[rev-vdW-DF2] ordered W0.5Mo0.5Te2 (space group P-6m2), Cr atom occupying a Mo lattice site, 1/4 substitution: computed widest gap near the Fermi level = 0.623 eV, computed gap between filled and empty levels = 0.623 eV
[HSE] 2H-MoSe2 (space group P63/mmc), neutral Mo vacancy, 24-atom cell (remark: doubtful): computed widest gap near the Fermi level = 0.340 eV [measured: undoped MoSe2 (2H, P63/mmc): band gap 1.1 eV (bulk, indirect)]
[PBE+D3(BJ)] β-Si3N4: computed widest gap near the Fermi level = 4.160 eV, computed gap between filled and empty levels = 4.160 eV [measured: Si3N4 (amorphous): band gap 5.0 eV (298 K)]
[LDA] ordered W0.5Mo0.5S0.5Se1.5 (space group P3m1): computed widest gap near the Fermi level = 0.760 eV, computed gap between filled and empty levels = 0.760 eV
[LDA] WMoS2Se2 (space group Pm), Cl substituting for Se (site 1 of 4), 12.5% Cl: computed widest gap near the Fermi level = 0.657 eV, computed gap between filled and empty levels = 0.000 eV [measured: WMoS2Se2 (alloy, P63/mmc): optical gap 1.74 eV (nanostructure, UV-Vis absorbance)]
[mBJ] SnGeO4 (space group Cmmm): computed widest gap near the Fermi level = 2.762 eV, computed gap between filled and empty levels = 2.762 eV
[HSE06@PBE] calcite-type GaBO3 (space group R-3c), neutral B vacancy, 40-atom cell: computed widest gap near the Fermi level = 2.825 eV, computed gap between filled and empty levels = 0.853 eV, net spin moment of the cell = 3 μB, largest spin moment on one atom = 0.513 μB
[TPSS] rock-salt AgCl (space group Fm-3m): computed widest gap near the Fermi level = 0.962 eV, computed gap between filled and empty levels = 0.962 eV [measured: band gap 3.25 eV (indirect)]
[GGA-PBE] Al1 As1 In2 P2 (space group Imm2), neutral As vacancy, 30 atoms/cell: computed widest gap near the Fermi level = 0.914 eV, computed gap between filled and empty levels = 0.000 eV
[PW91] Nb1 O5 Ta1 (space group Pm), Mo atom occupying a Ta lattice site, 1/4 substitution: computed widest gap near the Fermi level = 1.432 eV, computed gap between filled and empty levels = 0.000 eV
[HSE06@PBE] I1 S1 Sb1 (space group Pnma), Br atom occupying an I lattice site, 1/8 substitution: computed widest gap near the Fermi level = 2.221 eV, computed gap between filled and empty levels = 2.221 eV [measured: undoped I1 S1 Sb1 (Pnma): band gap 1.9 eV (powder, room-temperature diffuse reflectance)]
[r²SCAN] CoTa2O6 (space group P42/mnm), neutral Co-on-Ta antisite, 36-atom cell (remark: doubtful): computed widest gap near the Fermi level = 0.485 eV [measured: undoped CoTa2O6 (trirutile, P42/mnm): band gap 3.22 eV (powder, UV-Vis diffuse reflectance)]
[HSE06+D3(BJ)] GaAl3O6 (space group R3), Pb substituting for Al (site 2 of 3), 1 in 12: computed widest gap near the Fermi level = 2.515 eV, computed gap between filled and empty levels = 1.219 eV, net spin moment of the cell = 1 μB, largest spin moment on one atom = 0.310 μB [measured: GaAl3O6 (alloy, R-3c): band gap 7.88 eV (film, XPS energy-loss onset)]
[HSE06@PBE] S1 Te1 W1, atomically thin sheet: computed widest gap near the Fermi level = 1.759 eV, computed gap between filled and empty levels = 1.759 eV
[rev-vdW-DF2] ordered W0.5Mo0.5Se0.5Te1.5 (space group P3m1): computed widest gap near the Fermi level = 0.620 eV, computed gap between filled and empty levels = 0.620 eV
[GGA-PBEsol] Ge (space group P43212), neutral F interstitial, 24-atom cell: computed widest gap near the Fermi level = 0.328 eV, computed gap between filled and empty levels = 0.000 eV